Calculated properties

1. orthorhombic cesium mercury selenide (Cs2HgSe2) (Pbam, orthorhombic): revTPSS cell length a 8.340 Å, b lattice parameter 10.525 Å, cell length c 4.804 Å; vs experiment: a = 8.185, b = 10.33, c = 4.711 Å (single crystal, 100 K, single-crystal X-ray diffraction, on the paper's own axes)
2. α-samarium: HSEsol cell length a 3.637 Å, cell length c 26.090 Å; vs experiment: a = 3.629, c = 26.207 Å (α, 298 K)
3. monoclinic BiRbGeS4 (P2_1/c, monoclinic): revPBE cell length a 6.913 Å, b lattice parameter 7.360 Å, cell length c 18.779 Å, β 107.08 deg
4. monoclinic rubidium tetrachloroaurate (C2/c, monoclinic): MS2 cell length a 12.450 Å, b lattice parameter 5.928 Å, cell length c 10.048 Å, β 101.36 deg; vs experiment: b = 5.902 Å (crystal structure determination, on the paper's own axes)